DFT results

r²SCAN+SOC gives HfZrGe2O8 (space group Cm) (at 20 GPa) a volume of 11 Å³ per atom. DFT-PBEsol gives CsLiPdO2 (space group C2/m, No. 12) a volume of 18 Å³ per atom. DFT-r2SCAN predicts that Mg2ZnCdTe4 (space group I-4) has a volume of 33 Å³ per atom. DFT-r2SCAN gives VNbCN (space group I41md, No. 109) a volume of 10 Å³ per atom. PET-OMAD-S (machine-learned potential) gives VN (vanadium mononitride) (space group I41md, No. 109) a volume of 8 Å³ per atom. In experiments on VN (Fm-3m), the volume is 8.82 Å³/atom (293 K, diffraction). HISS predicts that ZnPbP2 (space group I-42d, No. 122) (+2% biaxial strain in the (001) plane) has a volume of 24 Å³ per atom. DFT-PBEsol predicts that NaAg2InCl6 (space group R3) (-3% biaxial strain in the (0001) plane) has a volume of 23 Å³ per atom. rVV10 predicts that C4F12P2 (space group P-1, No. 2) has a volume of 13 Å³ per atom. DFT-HSE06 predicts that ZrNiCuIn (space group F-43m, No. 216) has a volume of 16 Å³ per atom. LAK predicts that NaSr2AcTe2Se2 (space group P2/m) has a volume of 35 Å³ per atom. LAK gives L12 Ni3Pd a volume of 13 Å³ per atom. DFT-PBEsol gives AgGaC4N4 (space group P-43m, No. 215) a volume of 23 Å³ per atom. DFT-PBEsol gives LaInSeS (space group Pm, No. 6) a volume of 25 Å³ per atom. r²SCAN+rVV10 predicts that NbRh2 (space group P63/mmc) has a volume of 15 Å³ per atom. DFT-PBEsol gives L11 CuNi (space group R-3m, No. 166) a volume of 11 Å³ per atom. DFT-PBEsol gives KAgF2 (space group P63/mmc) (+1.5% biaxial strain in the (11-20) plane) a volume of 16 Å³ per atom. DFT-PBEsol predicts that Rb4Sn3GeSb2Bi2 (space group Cm) has a volume of 38 Å³ per atom. PET-OMAD-S (machine-learned potential) predicts that CaMg7Se8 (space group F-43m, No. 216) has a volume of 27 Å³ per atom. DFT-r2SCAN predicts that V3Al (space group P4/mmm) has a volume of 14 Å³ per atom. MS-B86bl gives Mg8Ir2MnCu (space group P422, No. 89) (remark: not the ground state) a volume of 19 Å³ per atom. DFT-PBEsol predicts that Sc2InAl2N5 (space group R3m, No. 160) has a volume of 10 Å³ per atom. DFT-r2SCAN predicts that LaPt3B (space group Pm-3m) has a volume of 17 Å³ per atom. DFT-HSE06 gives Au2CdSiS4 (space group I-42m) a volume of 22 Å³ per atom. DFT-PBEsol predicts that Ti2Zn2C (space group R-3m, No. 166) has a volume of 14 Å³ per atom. PET-OMAD-S (machine-learned potential) predicts that Pt3Ag2Cu (space group P-3m1, No. 164) has a volume of 15 Å³ per atom. r²SCAN+rVV10 gives PdMn8 (space group I4/mmm, No. 139) a volume of 11 Å³ per atom. DFT-r2SCAN predicts that ZnMoN2 (space group P63/mmc, No. 194) (+1.5% biaxial strain in the (10-10) plane) has a volume of 10 Å³ per atom. DFT (LDA) gives MgZn5TeSSe4 (space group Cm, No. 8) a volume of 23 Å³ per atom. DFT-r2SCAN predicts that In5PAs2Sb2 (space group R3m) has a volume of 31 Å³ per atom. LAK gives Li2MgCd (space group Fm-3m, No. 225) a volume of 19 Å³ per atom. DFT-HSE06 predicts that TiAlNb2O8 (space group C222) has a volume of 12 Å³ per atom. DFT-r2SCAN gives InAl3P3As (space group Pmm2) a volume of 22 Å³ per atom.